DFT results

## Ta9Cu (space group Cmmm)
PET-OMAD-S (machine-learned potential) results
atomic volume: 17.1 A^3/atom

## lanthanum scandium oxide (space group #156)
PBEsol results
atomic volume: 13.6 A^3/atom
experiment: LaScO3 (Pnma): volume 13.31 Å³/atom (diffraction)

## MgFeIr (space group #74), spin-parallel state
PBEsol results
atomic volume: 14.5 A^3/atom

## K2RuH6 (space group #164)
r2SCAN results
atomic volume: 12.0 A^3/atom

## SrCaAg2AsP (space group #164), biaxially strained by -1.5% in the (0001) plane
r2SCAN results
atomic volume: 22.4 A^3/atom

## Cd7ZnSeTe7 (space group #160)
Stillinger-Weber (force field) results
atomic volume: 32.4 A^3/atom

## Ga4Al2N3AsP2 (space group #146)
MACE-MPA-0 (machine-learned potential) results
atomic volume: 15.8 A^3/atom

## Pd3Cu7 (space group #12)
r²SCAN+D3(BJ) results
atomic volume: 12.3 A^3/atom

## stannic selenide (space group #14)
rev-vdW-DF2 results
atomic volume: 31.3 A^3/atom
experiment: SnSe2 (P-3m1): volume 25.74 Å³/atom (diffraction)

## LuScSi (space group I4/mmm), -3% biaxial strain in the (001) plane
r2SCAN results
atomic volume: 20.7 A^3/atom

## Mo2In2C (space group #194), biaxially strained by +1% in the (0001) plane
r2SCAN results
atomic volume: 16.9 A^3/atom

## NaCaIrH6 (space group #131)
LDA results
atomic volume: 9.7 A^3/atom

## TiNi2Si6 (space group #71), biaxially strained by -1% in the (010) plane
r2SCAN results
atomic volume: 13.9 A^3/atom

## Cu4HF3 (space group #221)
PET-MAD-S 1.6 (machine-learned potential) results
atomic volume: 10.6 A^3/atom

## Sn3CdO4 (space group #38)
r²SCAN+rVV10 results
atomic volume: 16.8 A^3/atom

## ZrNi4Zn2Ge (space group #123)
vdW-DF3-opt1 results
atomic volume: 12.8 A^3/atom

## La2Sc4Sb2S (space group Cm)
MACE-MPA-0 (machine-learned potential) results
atomic volume: 26.4 A^3/atom

## ZnOsPd6 (space group #123)
PBEsol results
atomic volume: 14.3 A^3/atom

## ZrAu2Al (space group P63/mmc), -0.8% biaxial strain in the (0001) plane
MACE-MPA-0 (machine-learned potential) results
atomic volume: 18.5 A^3/atom

## Ca4Ag3Ge (space group #166)
r2SCAN results
atomic volume: 24.6 A^3/atom

## P3Cl14Br (space group #87), -2% uniaxial deformation along [110]
PBEsol results
atomic volume: 25.9 A^3/atom

## Pd5ZnBi (space group #123), biaxially strained by +2% in the (001) plane
r2SCAN results
atomic volume: 17.3 A^3/atom

## AgScPt2Ga2 (space group P-3m1)
PBEsol results
atomic volume: 16.1 A^3/atom

## Al8GaSi (space group #1)
PET-OMAD-S (machine-learned potential) results
remark: doubtful
atomic volume: 16.0 A^3/atom

## Sn4SSe3 (space group C2/m), -1.6% uniaxial strain along [001]
PET-MAD-S 1.6 (machine-learned potential) results
atomic volume: 26.6 A^3/atom

## ScNiCr2O6 (space group #146), -1.2% uniaxial deformation along [11-20]
r2SCAN results
atomic volume: 10.0 A^3/atom

## FeIrNiAl (space group #47)
MS-B86bl results
atomic volume: 12.6 A^3/atom

## TaWSi3C5 (space group P3m1)
r2SCAN results
atomic volume: 11.6 A^3/atom

## MgPb3Se2Te2 (space group #65)
r2SCAN results
atomic volume: 30.1 A^3/atom

## Rh4Ni (space group #166)
HSE06 results
remark: doubtful
atomic volume: 13.3 A^3/atom

## Au2ZnGa3 (space group #224)
PBEsol results
atomic volume: 18.4 A^3/atom

## Fe6InSi (space group R-3m), no spin
PBEsol results
atomic volume: 11.5 A^3/atom